Computed values

A substitutionally disordered alloy of ZnV₁.₇₅Al₀.₂₅O₄ [I4₁/a, no. 88] was studied in r2SCAN+U, where its ΔHf equals -2.41 eV atom⁻¹. triclinic Zn₂InF₈ [P-1, no. 2] was studied in r2SCAN+rVV10, where its ΔHf equals -2.36 eV atom⁻¹. Within r2SCAN+rVV10, tetragonal BaRuGe [P4/nmm, no. 129] is found to have a ΔHf of -0.50 eV atom⁻¹. Experimentally, NiAl2O4 (cubic, Fd-3m) has a formation enthalpy of -1920.5 kJ/mol (298 K). Within r2SCAN+U, NiAl2O4 [Imma] is found to have a ΔHf of -2.73 eV atom⁻¹. Within r²SCAN, tetragonal MnPt [P4/mmm, no. 123] is found to have a ΔHf of -0.76 eV atom⁻¹. Within r2SCAN+U, Ni3Sn(PO4)4 [Pm] is found to have a ΔHf of -1.96 eV atom⁻¹. Experiment gives GaF3 (R-3c) a formation enthalpy of -1163 kJ/mol (298 K). Within r²SCAN, rhombohedral GaF₃ is found to have a ΔHf of -2.90 eV atom⁻¹. A substitutionally disordered alloy of Ta₁.₅Ru₀.₅O₅ [C2/c, no. 15] was studied in r²SCAN, where its ΔHf equals -2.55 eV atom⁻¹. VAs [Cmcm] was studied in r²SCAN, where its ΔHf equals -0.66 eV atom⁻¹. Within r2SCAN+U, a substitutionally disordered alloy of Ni₀.₂₅Mg₀.₇₅MoO₄ [P2/c, no. 13] is found to have a ΔHf of -2.23 eV atom⁻¹. Hf3ZrSe8 [R-3m] was studied in r2SCAN+rVV10, where its ΔHf equals -1.54 eV atom⁻¹. orthorhombic La₂Ni₂In [Pbam, no. 55] was studied in r²SCAN, where its ΔHf equals -0.45 eV atom⁻¹. orthorhombic Bi₂GeO₅ [Cmc2₁, no. 36] was studied in r²SCAN, where its ΔHf equals -1.53 eV atom⁻¹. Within r2SCAN+rVV10, rhombohedral Hf₂AsTe₂ [R-3m, no. 166] is found to have a ΔHf of -1.06 eV atom⁻¹. monoclinic PaCCl [C2/m, no. 12] was studied in r2SCAN+rVV10, where its ΔHf equals -1.36 eV atom⁻¹. A substitutionally disordered alloy of Ta₅Si₀.₇₅Ge₂.₂₅ [I4/mcm, no. 140] was studied in r²SCAN, where its ΔHf equals -0.48 eV atom⁻¹. Within r²SCAN, a substitutionally disordered alloy of Ga₁.₅B₀.₅Se₃ [Cc, no. 9] is found to have a ΔHf of -0.53 eV atom⁻¹. Within r2SCAN+rVV10, a substitutionally disordered alloy of Ag₀.₆₂₅Cu₀.₃₇₅InSe₂ [I-42d, no. 122] is found to have a ΔHf of -0.51 eV atom⁻¹. Within r²SCAN, a substitutionally disordered alloy of AlAs₀.₉₂₃N₀.₀₇₇ [F-43m, no. 216] is found to have a ΔHf of -0.63 eV atom⁻¹. Within r²SCAN, a substitutionally disordered alloy of Cu₁.₅Au₀.₅O [Pn-3m, no. 224] is found to have a ΔHf of -0.36 eV atom⁻¹. A random alloy of Ir0.75Rh0.25Si [Pnma] was studied in r²SCAN, where its ΔHf equals -0.77 eV atom⁻¹. A substitutionally disordered alloy of SrSi₀.₂₅Ge₀.₇₅O₃ [C2/c, no. 15] was studied in r²SCAN, where its ΔHf equals -2.70 eV atom⁻¹. Within r²SCAN, trigonal GeSi₇O₁₆ [P3₁21, no. 152] is found to have a ΔHf of -2.86 eV atom⁻¹. Measurements on Cu2ZnSnSe4 (I-4) find a formation enthalpy of -392 kJ/mol (calorimetry of direct synthesis from the elements). Within r²SCAN, kesterite Cu2ZnSnSe4 [I-4] is found to have a ΔHf of -0.47 eV atom⁻¹. A substitutionally disordered alloy of Pb₀.₇₅Ir₀.₂₅O₂ [P4₂/mnm, no. 136] was studied in r²SCAN, where its ΔHf equals -0.94 eV atom⁻¹. Within r²SCAN, orthorhombic SrV₂O₆ [Pnma, no. 62] is found to have a ΔHf of -2.82 eV atom⁻¹. Within r²SCAN, a random alloy of Cu2Zn0.25Fe0.75GeS4 [I-42m] is found to have a ΔHf of -0.49 eV atom⁻¹. Within r2SCAN+rVV10, a substitutionally disordered alloy of Ba₁.₄₇₆Ca₁.₅₂₄SnO [Pm-3m, no. 221] is found to have a ΔHf of -1.69 eV atom⁻¹. Within r2SCAN+U, a substitutionally disordered alloy of BaMo₀.₂₅Zr₀.₇₅O₃ [Pm-3m, no. 221] is found to have a ΔHf of -3.42 eV atom⁻¹. Within r²SCAN, a random alloy of Co2Fe0.75V0.25Al [Fm-3m] is found to have a ΔHf of -0.40 eV atom⁻¹. KTcBr5 [P-1] was studied in r2SCAN+rVV10, where its ΔHf equals -0.97 eV atom⁻¹. monoclinic BaCoF₄ [Cc, no. 9] was studied in r2SCAN+U, where its ΔHf equals -3.29 eV atom⁻¹.